Simulation summary

Task: estimate the HSE06+D3 result for SrP (space group P$\bar{6}$2m).
Answer: net magnetization 0.00 μB/atom

Task: estimate the DFT-r2SCAN result for tetragonal HoFe2Ge2 (holmium iron germanide) (space group I4/mmm, #139) (remark: 4f moments left out).
Answer: net magnetization 1.05 μB/atom
When it is measured, the saturation moment per atom is 1.94 μB (along c, 2 K, SQUID magnetisation at 55 kOe).

Q: What does DFT-r2SCAN give for MnCu5 (space group C2/m)?
A: The net magnetization is 0.69 μB/atom.

Q: What does r2SCAN+U give for ludwigite-type Ni$_{2}$AlO$_{2}$(BO$_{3}$)?
A: The net magnetization is 0.00 μB/atom.

Q: What does r2SCAN+rVV10 give for orthorhombic ZnSnN$_{2}$ (space group Pna2$_{1}$)?
A: The net magnetization is 0.00 μB/atom.

Q: What does r2SCAN+rVV10 give for MgHg$_{2}$Se$_{2}$S (space group Cmc2$_{1}$)?
A: The net magnetization is 0.00 μB/atom.

Task: estimate the DFT-r2SCAN result for Y$_{3}$Rh$_{4}$Hg (space group R$\bar{3}$m).
Answer: net magnetization 0.00 μB/atom

Q: What does r2SCAN+rVV10 give for AgCuHgGeTe4 (space group I-4)?
A: The net magnetization is 0.00 μB/atom.